{"compound": "Ba4Hf3S10", "space_group": "I4/mmm, #139", "method": "hybrid DFT (HSE06)", "calculated band gap E_g [eV]": 1.44}
{"compound": "BeGeN2", "space_group": "C222, #21", "method": "hybrid DFT (HSE06)", "calculated band gap E_g [eV]": 4.42, "measured": "BeGeN2 (Pmc21): band gap = 4.9 eV (powder, diffuse reflectance)"}